formula; symmetry; case; functional; remark; result; observed
ZrNiCuAl; P-3m1; -; DFT (PBEsol); -; volume 14.6 Å³ per atom; -
LiTlBr2Cl2; Cm; 1/1 superlattice; DFT-LDA; -; bulk modulus 24 GPa; -
tetragonal zircon BiVO4; I41/amd; -; r2SCAN meta-GGA; -; volume 14.4 Å³ per atom; volume 14.63 Å³/atom (diffraction)
TiVB2; Amm2; 1 + 1 superlattice; WC; -; density of states within about 0.4 eV of the Fermi level 0.449 states/eV per atom; -
LaRuAl3; Pm-3m; -; DFT (PBEsol); -; formation energy -0.48 eV per atom; -
TiSnSe4; C2/m; -; rev-vdW-DF2; -; formation energy -0.68 eV per atom; -
NiIr2Si2; P-3m1; -; MACE-MPA-0 (machine-learned potential); -; volume 13.7 Å³ per atom; -
Ta3Nb3Zn2; R32; 1 + 1 superlattice; DFT (PBEsol); -; formation energy 0.05 eV per atom; -
CaMgSbI; -; 2D sheet; DFT-LDA; -; electron affinity 3.93 eV; -
Hf4GaSn; P4/mcc; 1/1 superlattice; r2SCAN meta-GGA; doubtful: the k-mesh, or the interpolation on it, may be too coarse; refractive index at 193 nm 2.348; -
ordered Cs0.5K0.5AuCl4; C2; 1/1 superlattice; DFT (PBEsol); -; formation energy -0.99 eV per atom; -
LiAu2; Fd-3m; -; DFT (PBEsol); -; density of states within about 0.4 eV of the Fermi level 0.264 states/eV per atom; -